1. ordered Sn0.5Si0.5C (P63mc, No. 186): DFT (PBE) single-crystal elastic constant C13 55.14 GPa, single-crystal elastic constant C33 396.4 GPa, single-crystal elastic constant C44 91.75 GPa
2. VWTe4, two-dimensional crystal, using the WMoTe4 cell parameters: DFT (PBEsol) average DOS within approximately ±0.2 eV of the Fermi level 0.636 states/eV per atom
3. InCuAu2Sb (P3m1, No. 156): PET-OMAD-S (machine-learned potential) volume 19.7 Å³/atom
4. cuprous aluminum chloride (CuAlCl4) (Cmmm, No. 65): DFT-LDA formation energy per atom -1.36 eV atom⁻¹
5. HgZnSeTe (Pmm2, No. 25), (100)-plane biaxial strain: -0.5%: DFT (PBE) softest optical mode frequency at q = 0 (negative if unstable) 33.76 cm^-1
6. rock-salt indium(III) nitride (Fm-3m, No. 225): rSCAN volume 12.6 Å³/atom; vs experiment: InN (P63mc): volume = 15.39 Å³/atom (diffraction)
7. Nb3HfO8 (Immm, No. 71): rSCAN average DOS within approximately ±0.4 eV of the Fermi level 0.439 states/eV per atom
8. WC-type chromium monocarbide: DFT (PBEsol) crystal density 6.604 g/cc, mean nearest-neighbour distance 2.018 Å, a 2.672 Å, lattice parameter c 2.602 Å, mean distance between the chromium site and the 6 closest atoms 2.018 Å
9. titanium orthosilicate (TiSiO4) (C2/m, No. 12), under uniaxial strain of -1.5% in the [010] direction: r2SCAN meta-GGA a 9.635 Å, lattice constant b 3.645 Å, lattice parameter c 7.298 Å, crystal density 3.900 g/cc, mean nearest-neighbour distance 1.804 Å, shortest Ti nearest-neighbour distance 1.861 Å
10. AuCoSn2 (P3m1): PET-OMat-S (machine-learned potential) bulk elastic modulus 90 GPa
11. ordered Ge0.5Si0.5C (P3m1, No. 156): PET-OMAD-S (machine-learned potential) volume 11.1 Å³/atom
12. 2H-CuScO2 (P63/mmc): DFT (PBE) volume 13.1 Å³/atom; vs experiment: volume = 12.77 Å³/atom (100 K, diffraction)
13. Bi2LiNaO6 (Cmmm, No. 65): MACE-MPA-0 (machine-learned potential) arithmetic mean of the Voigt and Reuss shear moduli 45.04 GPa, Young's modulus E in the Hill approximation 117.5 GPa, Poisson's ratio (Hill) 0.304, longitudinal acoustic velocity (polycrystalline average) 4.927 km s⁻¹, transverse elastic wave velocity in the polycrystal 2.615 km s⁻¹, θD from the mean sound velocity 363.5 K
14. Ir3TiO8 (Cmmm, No. 65), +2% axial strain along [001] at fixed cross-section: SevenNet-0 (machine-learned potential) strain energy Es 5.534 meV/atom, σ (uniaxial, tension positive) 7.946 GPa
15. hcp cobalt (P63/mmc, No. 194), (0001)-plane biaxial strain: +2.4%: DFT (PBEsol) (remark: doubtful) Fermi velocity averaged over the Fermi surface 3.393 10⁵ m/s
16. indium(I) bromide (InBr) (Cmcm, No. 63), under uniaxial strain of +1% in the [100] direction: HSE06@PBE theoretical Eg 1.43 eV; vs experiment: InBr (Cmcm): band gap = 2.13 eV (an indirect exciton gap, at 2 K, by wavelength-modulated absorption, on a single crystal)